DFT results

| Crystal | Symmetry | System | Theory | Result | experiment |
|---|---|---|---|---|---|
| Sc$_4$AsSe$_3$ | P6$_3$/mmc | (10$\bar{1}$2) surface | r²SCAN | workfunction 3.23 eV | - |
| LuZrHgIn$_5$ | P4/mmm | - | r²SCAN | ΔE$_f$ -0.35 eV per atom | - |
| ScPtAl | Cmcm | (011) surface | r²SCAN+rVV10 | workfunction 3.96 eV | - |
| PbHfO$_3$ | R3c | - | HSE06 | computed electronic band gap 4.08 eV | PbHfO3 (perovskite, Pbam): band gap = 3.4 eV (optical measurement) |